First-principles data

1. cesium gold phosphide CsAuP (space group Cmce): r2SCAN+rVV10 net magnetic moment μ 0.00 μB/atom
2. MgCu2GeTe4 (space group I-42m): AMSET without the carriers' screening of phonons (r2SCAN's bands fitted to HSE06's, with spin-orbit coupling) Seebeck coefficient calculated with AMSET at 900 K and an electron concentration of 10¹⁹ cm⁻³ -357 uV/K, electron POP scattering rate at 900 K (undoped crystal) 38.7 per ps
3. potassium gallium antimonide KGaSb4 (space group Pnma): r2SCAN meta-GGA mass per unit volume 4.93 g/cm^3, ΔE vs. competing phases -35 meV atom⁻¹, cohesive energy per atom 2.64 eV atom⁻¹
4. Bi4Ge3O12 (space group I-43d): HSE06 hybrid DFT calculated VBM–CBM gap 4.99 eV; vs measured: band gap = 4.1 eV (eulytite, 298 K, approximate)
5. Mg2Si2As3P (space group C2): r2SCAN meta-GGA atomic volume 22.7 Å³/atom
6. Hf-Co-Ga compound HfCoGa5 (space group P4/mmm), (102) surface plane, NM calculation: r2SCAN meta-GGA surface energy per unit area 1.21 J/m²
7. BiAlTeO6 (space group P312): r2SCAN meta-GGA mass per unit volume 6.81 g/cm^3, ΔE vs. competing phases -12 meV atom⁻¹, cohesive energy per atom 4.63 eV atom⁻¹
8. pyrite-type CdS2 (space group Pa-3): r2SCAN+rVV10 calculated VBM–CBM gap 1.57 eV
9. BaTi2O5 (space group C2): MPB, on r2SCAN with the gap of HSE06 min. wavelength for anomalous dispersion (negative β_2) in a waveguide 623 nm
10. La-Zn-Sn compound LaZnSn (space group P63/mmc), (10-13) surface plane: r2SCAN+rVV10 surface energy per unit area 1.20 J/m²
11. brownmillerite-type dicalcium aluminate: r2SCAN meta-GGA mass per unit volume 3.50 g/cm^3, ΔE vs. competing phases -1 meV atom⁻¹, cohesive energy per atom 6.15 eV atom⁻¹; vs measured: density = 3480 kg/m³, or 3.48 g/cm³ (orthorhombic, prepared at 2500 MPa, X-ray density)
12. zirconium niobium carbide Zr5NbC6 (space group C2/m): r2SCAN meta-GGA ħω_p (r²SCAN) 4.36 eV, line resistivity at 8 nm linewidth and 300 K (square cross-section, r2SCAN) 44.0 uOhm cm, r2SCAN electron-phonon resistivity at 77 K in the Ziman approximation 1.47 uOhm cm, Drude relaxation time at 300 K 12.7 fs, temperature coefficient of resistivity (TCR) due to electron-phonon scattering at 300 K, calculated with r2SCAN 0.482 % per K, ratio of the largest to the smallest principal resistivity calculated with r2SCAN 1.09
13. MgCd3S4 (space group P-43m): Boltzmann equation in r2SCAN max/min LTC anisotropy at 300 K (DFT-r2SCAN + BTE) 1.00, lattice contribution to the thermal conductivity along the least conducting axis at 300 K, calculated by solving the BTE with the r²SCAN functional 8.85 W m⁻¹ K⁻¹, r2SCAN average phonon linewidth-to-frequency ratio at 300 K 1.5 %, isotropic average of the lattice thermal conductivity tensor at 300 K (Boltzmann transport, r2SCAN meta-GGA) 8.85 W m⁻¹ K⁻¹
14. Ta2GeC (space group P63/mmc), (10-11) surface: r2SCAN meta-GGA surface energy per unit area 2.23 J/m²
15. cadmium beryllium sulfide Cd4BeS5 (space group I-4): r2SCAN meta-GGA mass per unit volume 4.54 g/cm^3, ΔE vs. competing phases 25 meV atom⁻¹, cohesive energy per atom 3.15 eV atom⁻¹
16. zinc-blende InAs (space group F-43m), (110) surface: r2SCAN+rVV10 IP 5.10 eV; vs measured: ionisation energy = 5.42 eV ((110) face)